DFT results

Task: estimate the DFT (LDA) result for BaIrSiO6 (space group P312) (+4.5% shear strain between [0001] and [11-20]).
Answer: average DOS within approximately ±0.2 eV of the Fermi level 0.761 states/eV per atom, spin polarization near EF 14.36 % and largest local magnetic moment (spin contribution) 0.340 μ_B

Task: estimate the GAM result for La2Co2NiPt (space group Pmma) (Pmma order with 100% unlike pairs) (remark: doubtful: it includes the strain energy of another functional's geometry).
Answer: energy relative to the Pmma ordering with 0% unlike pairs -26.72 meV per atom

Task: estimate the rVV10 result for ZrTaAl (space group P6₃/mmc).
Answer: average DOS within approximately ±0.2 eV of the Fermi level 0.416 states/eV per atom

Task: estimate the MS2 result for ZrMnPt₂ (space group P4/mmm) (remark: doubtful: it includes the strain energy of another functional's geometry).
Answer: enthalpy of formation -0.79 eV per atom

Q: What does PET-OMat-S (machine-learned potential) give for Pd10Au2SeS (space group I4/mmm) (-1% uniaxial strain along [001])?
A: The volume per atom is 16.2 Å^3/atom.

Task: estimate the r2SCAN0 result for C₄₆H₂₆Br₆N₈O₁₂ (space group P1̄).
Answer: theoretical E_gap 3.08 eV

Task: estimate the DFT (PBEsol) result for HgAsP (space group R3m).
Answer: a 3.393 angstrom, cell length c 21.40 angstrom, ρ 7.156 g/cc and average nearest-neighbor distance ⟨dNN⟩ 2.710 angstrom

Q: What does SevenNet-0 (machine-learned potential) give for La₃Zn₂Cd₄ (space group C2/m)?
A: The minimum optical phonon frequency ω_min at the Γ point (imaginary modes negative) is 27.60 1/cm.

Q: What does MACE-MPA-0 (machine-learned potential) give for Al₅Pt₄Mn (space group P4/mmm)?
A: The enthalpy of formation is -0.83 eV per atom.

Q: What does rVV10 give for C₂₂H₈S₆ (space group P1̄) (at 1 GPa) (remark: without LO-TO splitting)?
A: The highest optical phonon frequency at Γ is 3129 1/cm.

Task: estimate the DFT (PBEsol) result for Mg2AgAlTe4 (space group I-42m) (-1% biaxial strain in the (100) plane).
Answer: average electron effective mass 0.14 mₑ

Q: What does PET-OMAD-S (machine-learned potential) give for Hg2CaGe (space group Fm-3m) (remark: without LO-TO splitting)?
A: The highest optical phonon frequency at Γ is 168 1/cm.

Q: What does r2SCAN+rVV10 give for YGaI₂Cl₂ (space group P1̄) (+2% biaxial strain in the (001) plane, other dimensions held)?
A: The average nearest-neighbor distance ⟨dNN⟩ is 2.824 angstrom, the minimum first-shell coordination distance d_min of Ga is 2.947 angstrom and the maximum first-shell bond length around gallium is 3.315 angstrom.

Task: estimate the DFT (r2SCAN) result for TlNO2 (space group P3121) (-1.2% biaxial strain in the (0001) plane).
Answer: strain-induced change in total energy 1.033 meV per atom and mean in-plane stress σ∥ (positive = tensile) -0.567 GPa

Q: What does DFT (r2SCAN) give for TiTaRu₂Al₄ (space group P4mm)?
A: The average DOS within approximately ±0.2 eV of the Fermi level is 0.621 states/eV per atom.

Q: What does DFT (LDA) give for NpSi₂ (space group C2/c)?
A: The volume per atom is 17.2 Å^3/atom.

Task: estimate the HSE12s result for MgAg₂TiSe₄ (space group I4̄).
Answer: theoretical E_gap 2.21 eV

Task: estimate the rVV10 result for C24H15F6O8PTe8 (space group P-1) (remark: without LO-TO splitting).
Answer: highest optical phonon frequency at Γ 3476 1/cm

Q: What does DFT (PBEsol) give for YNb2Al4 (space group I4/mmm) (remark: without LO-TO splitting)?
A: The highest optical phonon frequency at Γ is 382 1/cm.

Task: estimate the DFT (r2SCAN) result for Au4Ag2Sn3 (space group C2/m).
Answer: enthalpy of formation -0.03 eV per atom

Task: estimate the PET-MAD-S 1.6 (machine-learned potential) result for PbCdSn₂Se₄ (space group Imma).
Answer: volume per atom 26.8 Å^3/atom

Task: estimate the PBEsol+SOC result for La₂FeTe (space group R3̄m).
Answer: net magnetic moment μ 0.32 μ_B/atom

Q: What does MACE-MPA-0 (machine-learned potential) give for TiIrCuIn (space group F4̄3m) (+1.6% biaxial strain in the (111) plane)?
A: The volume per atom is 16.1 Å^3/atom.

Task: estimate the DFT (r2SCAN) result for ZrSi2 (space group P6422) (on the lattice of TaSi2).
Answer: average nearest-neighbor distance ⟨dNN⟩ 2.565 angstrom and mean Zr-site bond distance (CN = 10) 2.700 angstrom

Q: What does DFT (r2SCAN) give for PbMn2Cl6 (space group P-31m)?
A: The volume per atom is 25.6 Å^3/atom.

Task: estimate the mBJ result for Al₂CuAgO₄ (space group P6̄m2).
Answer: theoretical direct gap Eg,dir 2.318 eV

Q: What does HISS give for Ni₄BiSn₂Sb (space group I4/mmm) (remark: doubtful: the k-mesh, or the interpolation on it, may be too coarse)?
A: The average DOS within approximately ±0.2 eV of the Fermi level is 0.448 states/eV per atom.

Task: estimate the DFT (r2SCAN) result for InGa₂Se₄ (space group P4̄2m) (+1.2% biaxial strain in the (100) plane).
Answer: volume per atom 27.9 Å^3/atom

Task: estimate the DFT (PBEsol) result for YCo (space group Cmcm).
Answer: ρ 6.381 g/cc, average nearest-neighbor distance ⟨dNN⟩ 2.540 angstrom, a 3.987 angstrom, b lattice parameter 10.11 angstrom, cell length c 3.817 angstrom and mean Co-site bond distance (CN = 9) 2.752 angstrom
Experimentally, YCo (Cmcm) has a = 4.106, b = 10.358, c = 3.906 Å (single-crystal and powder diffraction, on the paper's own axes).

Task: estimate the HSE03+SOC result for SrAuAs (space group P6̄m2) (-2.4% biaxial strain in the (0001) plane).
Answer: theoretical E_gap 0.00 eV

Q: What does MACE-MPA-0 (machine-learned potential) give for γ-PbGe₄O₉?
A: The K0 is 106 GPa.

Q: What does DFT (r2SCAN) give for cubic perovskite PbTiO₃?
A: The enthalpy of formation is -2.56 eV per atom.
Measurements on PbTiO3 (tetragonal, P4mm) find a formation enthalpy of -1145.2 kJ/mol (298 K).